Calculated properties

- O'3-NaNiO2, transition: either: HSE06 fit to orders Weiss temperature θ from exchange constants fitted to HSE06 spin-configuration energies 0.0 K; vs observed: Curie-Weiss temperature = 36 K (from the magnetic susceptibility, on a powder)
- FeNa2O3Rb (Pnma, orthorhombic): r2SCAN+U net spin moment 0.00 μB per atom
- Al3Ba3N5 (P-1, triclinic): r²SCAN modulus of rigidity 47 GPa, Young modulus 121 GPa
- Pd4S (P-42_1c, tetragonal): r²SCAN atomic volume 14.9 Å³/atom
- N4TiZr3 (R-3m, rhombohedral): r²SCAN modulus of rigidity 164.1 GPa, Young modulus 408 GPa
- RuSi2 (Cmce, orthorhombic): r²SCAN heat of formation -0.56 eV atom⁻¹; vs observed: RuSi2 (phase not stated): formation enthalpy = -16 kcal/mol (298 K)
- Ca2O3V (P-3m1, trigonal), gap: HSE06, wavelength: 589, thickness: 500: r2SCAN+U with independent particles and HSE06's gap, at 589 nm refractive index n at 589 nm (below the direct band gap) 2.09, birefringence Δn at 589 nm for a photon energy below the direct gap 0.081
- AlHf2Nb (Cmcm, orthorhombic): PBEsol+DMFT at 600 K with a fixed double counting, paramagnetic calculated paramagnetic-phase band gap from dynamical mean-field theory 0.0 eV, correlation-induced mass enhancement calculated with DMFT 1.06, γ_DMFT per f.u. 7.0 mJ/(mol K²), max. local √⟨m_z²⟩ (DMFT) 1.73 Bohr magnetons, largest long-lived local moment along one axis in paramagnetic DMFT 0.17 Bohr magnetons
- L10 MnPd (P4/mmm, tetragonal): r²SCAN bulk modulus 143 GPa
- Bi5Fe2O12 (C2/m, monoclinic): r²SCAN theoretical density 8.61 g/cm3, formation energy ΔEcp relative to the most competing phases 43 meV atom⁻¹, crystal binding energy relative to isolated atoms 4.15 eV atom⁻¹, electronic density of states at the Fermi level N(EF) 0.20 per eV per atom
- VP2O7 (P21): r2SCAN+U bulk modulus 71 GPa
- Ge3Rh2Sm3 (Cmcm, orthorhombic): r²SCAN theoretical density 8.64 g/cm3, formation energy ΔEcp relative to the most competing phases 10 meV atom⁻¹, electronic density of states at the Fermi level N(EF) 0.50 per eV per atom
- Ca4Hf4O11 (Pm, monoclinic): r²SCAN atomic volume 13.4 Å³/atom
- popovite (As2Cu5O10), (110) surface, against: water: r²SCAN semilocal ionisation potential IP = E_vac − EV 6.25 eV, electron affinity χ from a semilocal functional 5.49 eV, CBM energy above the H⁺/H₂ level at pH 7 (non-hybrid DFT) -1.46 eV, OER driving force of valence-band holes at pH 7 without hybrid-functional correction 0.99 eV, limiting driving force for water splitting at pH 7 (semilocal DFT) -1.46 eV
- zinc-blende MgSe (F-43m): r²SCAN theoretical density 3.26 g/cm3, formation energy ΔEcp relative to the most competing phases 5 meV atom⁻¹, crystal binding energy relative to isolated atoms 3.59 eV atom⁻¹; vs observed: MgSe (phase not stated): cohesive energy = 662 kJ/mol (heats of formation); MgSe (rock salt, Fm-3m): density = 4.21 g/cm³
- Si2Th2Y(310) slab (P4/mbm, tetragonal): r²SCAN E_vac − EF 3.32 eV